Computed values

1. Al2MoNi in Fm-3m, (001)-plane biaxial strain: +3%, cell clamped out of plane: DFT-r2SCAN (remark: without LO-TO splitting) maximum zone-center phonon frequency (no LO-TO splitting) 304 1/cm
2. ordered Ba0.5Ca0.5N2 in C2: WC mean atomic volume 15.1 Å^3/atom
3. CaAl2Se4 in I-4: DFT-PBEsol (remark: doubtful: two programs disagree under PBEsol) directionally averaged hole effective mass (harmonic mean) 1.494 m_0
4. BaO3Zr in R-3c: DFT-r2SCAN heat of formation -3.65 eV atom⁻¹ [experiment: BaO3Zr (Pm-3m): formation enthalpy = -1780 kJ/mol (298 K, Barin's thermochemical tables)]